First-principles data

Compound	Symmetry	Case	Functional	Remark	Result	measured
Au3Ag12Cu	P4/mmm	Pb-on-Ag substitution (site 1 of 5), 1/24 substitution	GAM	-	density of states within about 0.4 eV of the Fermi level 0.314 states/eV per atom	-
La3P2S	P-3m1	-	PBEsol	-	density of states within about 0.2 eV of the Fermi level 0.307 states/eV per atom; shear modulus (Hill average) 46.64 GPa; Young's modulus (Hill average) 117.5 GPa; elastic constant C11 141.9 GPa; elastic constant C12 44.36 GPa; elastic constant C13 60.63 GPa	-
LaIrZn	Pnma	(001) surface, 12.3 Å film	r²SCAN	-	density of states within about 0.2 eV of the Fermi level 0.443 states/eV per atom	-
AgAlTe2	Pmn21	(110) surface, 7.9 Å film	r²SCAN	-	surface energy 0.24 J/m²	-
Mg2HgZnTe4	P3m1	(11-20)-oriented surface, film thickness 11.2 Å	HSEsol	-	calculated band gap 2.12 eV	-
VCu2	P6/mmm	-	r²SCAN	-	formation energy 0.07 eV per atom	-
CaCuPtGe2	I-4m2	neutral Pt-on-Ge antisite, pure-element reservoirs, 25-atom supercell	r2SCAN+SOC	doubtful: it includes the strain energy of another functional's geometry	formation energy 0.10 eV	-
Mo3Re2S10	Cm	sheet, 1 layer	rev-vdW-DF2	-	electron affinity 4.41 eV	-
MgScPt	Pnma	neutral Sc-on-Mg antisite, calculated in a cell of 24 atoms	r²SCAN	-	mean outward shift of the defect site's first shell of neighbours 0.029 Å; largest shift of a host atom 0.113 Å	-
alpha-TeVO4	P21/c	(001) surface, 12.1 Å film	r²SCAN	-	electron affinity 4.40 eV	-
LaPdIn2	Cmcm	-	r²SCAN	-	volume 23.8 Å³ per atom	volume = 23.24 Å³/atom (diffraction)
Au2Cu	I4/mmm	(001)-oriented surface, film thickness 16.5 Å	HSE06	-	density of states within about 0.2 eV of the Fermi level 0.253 states/eV per atom	-
SrMgAlSn2	I-4m2	Bi substituting for Sn, 1 in 10	HSE06	-	density of states within about 0.4 eV of the Fermi level 0.290 states/eV per atom	-
Ta2Co3Ni3Al4	I4/mmm	-	N12	-	density of states within about 0.4 eV of the Fermi level 0.674 states/eV per atom; energy of mixing from TaCo3Al2 and TaNi3Al2 in the P4/mmm structure 10.03 meV/atom	-
Ag2InAlTe4	I-4	Pb substituting for In, 1 in 5	r²SCAN	-	calculated widest gap near the Fermi level 0.705 eV; calculated gap between filled and empty levels 0.097 eV	-
double perovskite Ca2FeOsO6	-	(010)-oriented surface, film thickness 11.0 Å	PBEsol	doubtful	ionization energy 4.66 eV	-
Mn3Ga2Al	Cmmm	(100) surface, 7.6 Å film	r²SCAN	doubtful	density of states within about 0.2 eV of the Fermi level 0.567 states/eV per atom; spin polarisation near the Fermi level -26.28 %	-
V3W3Cr2	Immm	-	HSE06	-	density of states within about 0.2 eV of the Fermi level 0.458 states/eV per atom	-
In2TiO3	Pnma	(100)-oriented surface, film thickness 12.0 Å	r²SCAN	-	electron affinity 3.29 eV	-
Ti12ZnGa3	P4/mmm	-	r²SCAN	-	density of states within about 0.4 eV of the Fermi level 1.067 states/eV per atom	-
Ti2Ni3	C2/m	-	r²SCAN	-	lattice constant a 8.182 Å; lattice constant b 3.579 Å; lattice constant c 5.843 Å; density 7.207 g/cm³; mean distance to the nearest neighbour 2.467 Å; mean distance from Ti to its 12 nearest neighbours 2.629 Å	-
Sr3PdGa3	P-1	neutral Ga vacancy (next to 1 Ga and 1 Pd), calculated in a cell of 28 atoms	HSE06	-	density of states within about 0.4 eV of the Fermi level 0.565 states/eV per atom	-
RbMoTeO6	P312	(11-20) surface, 10.7 Å film	PBEsol	-	electron affinity 4.84 eV	-
BiTeS	C2/m	(001)-oriented surface, film thickness 5.6 Å	PBEsol	-	mean distance to the nearest neighbour 2.560 Å; distance between the film's outermost nuclei 2.596 Å; shortest distance between two atoms 2.490 Å	-
Hf2TiTe6	-	isolated sheet	r²SCAN	-	work function 4.95 eV	-
IrCo	Pnma	(100)-oriented surface, film thickness 9.1 Å	r2SCAN+rVV10	doubtful: it includes the strain energy of another functional's geometry	surface energy 2.85 J/m²	-
NiV2F12	P-1	isolated sheet, 2-layer-thick film	HSE06	-	ionization energy 9.97 eV	-
Ti2MnIn	P4/mmm	(110)-oriented surface, film thickness 4.3 Å	HISS	-	work function 4.50 eV	-
W5Ag	Cmmm	(010)-oriented surface, film thickness 13.9 Å	HSE06	-	work function 4.30 eV	-
In4PAsSb2	I-42m	neutral interstitial As, pure-element reservoirs, 32-atom supercell	HSE06	doubtful	formation energy 2.49 eV	-
Sn2GeSSe5	P3m1	Bi-on-Sn substitution (site 1 of 2), 1/8 substitution	r2SCAN+D3(BJ)	-	calculated gap between filled and empty levels 0.000 eV	-
MgCuVO4	Cmcm	Ti-on-vanadium substitution, 1/6 substitution	HSE06	-	calculated widest gap near the Fermi level 1.760 eV; calculated gap between filled and empty levels 0.077 eV; net spin moment of the cell 1 μB; largest spin moment on one atom 0.399 μB	-